Calculated properties

| Compound | Symmetry | Functional | Remark | Formation energy [eV/atom] | expt. |
|---|---|---|---|---|---|
| Zr4C3N | Pm-3m | PW91 | - | -1.21 | - |
| KAlTe2 | I4/mcm | PBEsol+D3(BJ) | - | -0.76 | - |
| Mo2Re | Fmmm | vdW-DF-cx | - | 0.07 | - |
| CdZnCl4 | C2/m | PBE+D3(BJ) | - | -1.17 | - |
| rock-salt ZrC | Fm-3m | optB88-vdW | doubtful: it includes the strain energy of another functional's geometry | -1.03 | formation enthalpy = -196.65 kJ/mol (298 K) |
| Ge2Bi2Te5 | Cm | PET-OMat-S (machine-learned potential) | - | -0.11 | Ge2Bi2Te5 (P-3m1): formation enthalpy = -210 kJ/mol (powder, 298 K, EMF of concentration cells) |
| Na3Cl2Br | I4/mmm | PET-OMat-S (machine-learned potential) | - | -1.86 | - |
| RbLaS2 | R-3m | TPSS | doubtful: it includes the strain energy of another functional's geometry | -1.95 | - |
| HfZrN2 | P4/mmm | PET-OMAD-S (machine-learned potential) | - | -1.96 | - |
| BaSrZrSnO6 | F-43m | GGA-PBEsol | - | -2.87 | - |
| α-Pt2Si | - | GGA-PBE | - | -0.69 | formation enthalpy = -213 kJ/mol (298 K) |
| BaZrO2 | R3m | GGA-PBE | - | -2.29 | - |
| Ge4Te3S | Pm-3m | PET-MAD-S 1.6 (machine-learned potential) | - | 0.00 | - |
| polar orthorhombic ZrO2 | - | DFT-LDA | doubtful: it includes the strain energy of another functional's geometry | -3.88 | ZrO2 (baddeleyite, P21/c): formation enthalpy = -258.2 kcal/mol |
| TeSe3 | P3_121 | PBE+D3 | doubtful: it includes the strain energy of another functional's geometry | 0.03 | - |
| CdSiSeTe2 | R3m | rev-vdW-DF2 | - | -0.09 | - |
| InGa2P2As | Imm2 | PBE+D4 | doubtful: it includes the strain energy of another functional's geometry | -0.31 | - |
| L12 ZrAl3 | - | GGA-PBEsol | - | -0.48 | ZrAl3 (D023 tetragonal (tI16), I4/mmm): formation enthalpy = -206.4 kJ/mol (298 K, solution calorimetry in liquid Al) |
| Ti2AlGaO6 | R3 | GGA-PBEsol | - | -2.62 | - |
| zinc-blende HgS | - | SevenNet-0 (machine-learned potential) | - | -0.13 | formation enthalpy = -53.6 kJ/mol, or -0.278 eV/atom (metacinnabar, 298 K) |
| PtPdSi2 | Pmc2_1 | GGA-PBEsol | doubtful: it includes the strain energy of another functional's geometry | -0.64 | - |
| SnPtS2Se2 | Pm | r²SCAN | doubtful: it includes the strain energy of another functional's geometry | -0.47 | - |
| K5Ba2Sb3 | I4/mmm | DFT-LDA | doubtful: it includes the strain energy of another functional's geometry | -0.62 | - |
| InGaAl8P10 | Pm | PET-OMat-S (machine-learned potential) | - | -0.56 | - |
| YScGeSiO7 | P1 | MACE-MPA-0+D3(BJ) (machine-learned potential) | - | -3.11 | - |
| PdCo2 | P-3m1 | GGA-PBE | - | 0.08 | - |
| CaPbZrHfO6 | R3m | GGA-PBE | - | -2.90 | - |
| In3NAsSb | Cm | r²SCAN | - | -0.03 | - |
| MgCd2O3 | Cm | PBE+D3 | - | -1.69 | - |
| BiSb3Se2Te4 | Pm | PBE+D3(BJ) | - | -0.22 | - |
| Li2RhGa | F-43m | PET-OMat-S (machine-learned potential) | - | -0.48 | - |
| wurtzite GaP | P63mc | MS2 | doubtful: it includes the strain energy of another functional's geometry | -0.40 | GaP (sphalerite, F-43m): formation enthalpy = -24.4 kcal/mol (298 K, dissociation pressure) |